Simulation summary

1. ZnPbS₂ (R-3m), -3% biaxial strain in the (0001) plane: rev-vdW-DF2 hole mass (harmonic mean over directions) 0.324 m_e, energy relative to the unstrained cell 13.20 meV/atom, mean in-plane stress, positive in tension -2.841 GPa
2. Ga₂InP₃ (I-4m2), +2.25% biaxial strain in the (110) plane, other dimensions held: DFT-PBEsol energy relative to the unstrained cell 11.12 meV/atom, mean in-plane stress, positive in tension 3.589 GPa
3. BN (P-6m2), -0.5% uniaxial strain along [11-20]: HSE06@PBE theoretical smallest direct gap 5.846 eV; vs measured: BN (hexagonal (h-BN), P63/mmc): smallest direct gap 6.4 eV (film, 300 K, photocurrent spectroscopy)
4. ordered Hf₀.₂Zr₀.₈S₂ (R-3m): DFT-PBEsol (remark: doubtful: it includes the strain energy of another functional's geometry) energy of formation -1.32 eV/atom
5. Nb₂CoFeO₈ (Cm): PBE+U volume 11.5 Å³/atom
6. AlSmEu₂ (Imma): PBE+U (remark: 4f levels left out) theoretical gap between filled and empty bands at the mesh's k-points, which can be wider than the band gap (0 if under 0.1 eV) 0.00 eV
7. SnSe, two-dimensional (2D) nanosheet, +1% biaxial strain in its plane: DFT-PBEsol (remark: without LO-TO splitting) top optical phonon 202 cm-1
8. α-PtO2 (P-3m1), +3.6% biaxial strain in the (0001) plane, other dimensions held: GW (G₀W₀@PBE) theoretical band gap 2.12 eV; vs measured: PtO2 (P-3m1): band gap 1.8 eV (nanostructure, quoted from Jin et al.)
9. ordered LiTa₀.₅Nb₀.₅O₃ (Amm2), +3% biaxial strain in the (100) plane: DFT-PBE (remark: doubtful) mean electron mass 2.89 m_e
10. Mn₃RuO₈ (Pm), -0.8% uniaxial strain along [100]: MACE-MPA-0 (machine-learned potential) (remark: not the ground state) volume 11.2 Å³/atom
11. ordered W₀.₅Mo₀.₅Se₂, two-dimensional (2D) nanosheet, +2% biaxial strain in its plane: DFT-r2SCAN mean distance to the nearest neighbour 2.545 Å, height between the outermost atoms 3.276 Å, shortest distance from Mo to its first shell of neighbours 2.549 Å, longest distance from Mo to its first shell of neighbours 2.556 Å
12. MnFeBr4, sheet, +4% uniaxial strain in its plane, at right angles to a shortest lattice vector, other dimensions held: RPBE net moment 1.50 μB/atom
13. Pb₃Ge₂Te₅ (R-3m), -1% biaxial strain in the (10-10) plane: DFT-PBEsol lattice constant a 4.399 Å, lattice constant c 53.90 Å, density 7.820 g/cm³, mean distance to the nearest neighbour 3.056 Å, shortest distance from Pb to its first shell of neighbours 3.179 Å, longest distance from Pb to its first shell of neighbours 3.201 Å
14. Al6N5Sb (P3m1): PET-MAD-S 1.6 (machine-learned potential) lowest optical phonon at the zone centre (negative if imaginary) 38.26 cm⁻¹
15. WSeS (P-6m2), -2.25% uniaxial strain along [11-20], other dimensions held: PBE+D3(BJ) (remark: doubtful) mean electron mass 0.53 m_e
16. Ni₈PtMn₃ (P4/mmm), +3.6% biaxial strain in the (001) plane: DFT-PBE net moment 1.24 μB/atom
17. AgSb₂AlTe₅ (P3m1): HSEsol theoretical band gap 0.00 eV
18. Na2Ni3NbO8 (R-3m): PBE+U largest spin moment on one atom 1.510 μB
19. PbAu₂ (Fd-3m): DFT-PBEsol volume 20.9 Å³/atom; vs measured: volume 20.75 Å³/atom (diffraction)
20. L12 Au₃Pt (Pm-3m): DFT-PBE density 18.63 g/cm³, mean distance to the nearest neighbour 2.915 Å, lattice constant a 4.122 Å, mean distance from the Au site to its 12 nearest neighbours 2.915 Å
21. Sb₇As (R3m): MACE-MPA-0 (machine-learned potential) lowest optical phonon at the zone centre (negative if imaginary) 45.82 cm⁻¹
22. ordered SnS₀.₅SeTe₀.₅, two-dimensional (2D) nanosheet: DFT-PBE (remark: doubtful) work function 5.08 eV
23. Zn3As2 (Pn-3m), on the lattice of Zn3P2: DFT-r2SCAN density of states within about 0.2 eV of the Fermi level 0.107 states/eV per atom
24. ScGe2TaO6 (Fm-3m), at 3 GPa: DFT-PBEsol theoretical smallest direct gap 1.692 eV
25. NiPtMo (Imm2), +2% uniaxial strain along [001]: DFT-PBEsol lattice constant a 2.697 Å, lattice constant b 3.708 Å, lattice constant c 8.142 Å, density 14.27 g/cm³, mean distance to the nearest neighbour 2.627 Å, shortest distance from Pt to its first shell of neighbours 2.643 Å
26. hexagonal WC (P-6m2), +2.4% shear strain between [1-100] and [11-20]: DFT-PBEsol lowest optical phonon at the zone centre (negative if imaginary) 590.6 cm⁻¹
27. CeAlSn (I41md): DFT-PBEsol net moment 0.34 μB/atom
28. Mg7V (I4/mmm): DFT (LDA) density of states within about 0.4 eV of the Fermi level 0.514 states/eV per atom, largest spin moment on one atom 3.301 μB
29. NbBiSr₂O₆ (Pmm2), at 12 GPa: DFT-PBE (remark: doubtful: so small a gap may close between the k-points) theoretical band gap 0.05 eV
30. Ti₃Bi₄O₁₂ (C2/m): DFT-PBE density 7.620 g/cm³, mean distance to the nearest neighbour 2.000 Å, lattice constant a 5.548 Å, lattice constant b 5.449 Å, lattice constant c 16.99 Å, β of the conventional cell 96.22 °; vs measured: Ti3Bi4O12 (orthorhombic, Aea2): density 7.85 g/cm³
31. Pd₃PtGeSi₃ (Pm): DFT (LDA) volume 14.8 Å³/atom
32. Ta₂SrBa₃O₉ (P6₃/mmc), -2.4% biaxial strain in the (10-10) plane: PET-OMAD-S+D3(BJ) (machine-learned potential) volume 15.5 Å³/atom; vs measured: unstrained Ta2SrBa3O9 (P63/mmc): volume 16.34 Å³/atom (diffraction)